{"formula": "bismuth sulfide", "sg": "R3̄m", "xc": "r2SCAN+D4", "calculated band gap Eg [eV]": 1.0, "expt.": "Bi2S3 (Pnma): band gap 1.29 eV (powder, diffuse reflectance)"}
{"formula": "metatelluric acid", "sg": "P2₁2₁2₁", "xc": "PBE0@PBE", "calculated band gap Eg [eV]": 4.2}